First-principles data

HSE06 predicts that hexagonal AgLiTe (P-6m2, No. 187) has a calculated smallest direct gap of 1.023 eV.

TM predicts that MgCd2Hg2Te5 (Imm2) has a calculated smallest direct gap of 0.542 eV.

HSE06 predicts that Ga2Al2As3P (Fmm2) has a calculated smallest direct gap of 2.106 eV.

LDA gives tetragonal Al4ScN5 (I4/m, No. 87) a calculated smallest direct gap of 2.922 eV. Measurements on Al0.8Sc0.2N (alloy, P63mc) find a band gap of 5.0 eV (film, absorption edge from spectroscopic ellipsometry).

HISS gives rhombohedral Mg2YSbO6 (R3, No. 146) (cell parameters taken from YCd2SbO6) a calculated smallest direct gap of 5.517 eV.

HSE06 predicts that rhombohedral Al2GaInN4 (R3m, No. 160) ((0001) in-plane biaxial strain of -3.6%) has a calculated smallest direct gap of 1.955 eV.

LDA+SOC predicts that In2GaP3 (I-4m2) has a calculated smallest direct gap of 0.549 eV.

PBE0 gives scheelite-type VYO4 (I41/a, No. 88) (uniaxial strain ∥ [001]: -2%) a calculated smallest direct gap of 5.133 eV. As measured, unstrained VYO4 (I41/amd) has a band gap of 3.7 eV (phosphor host, Eu activated).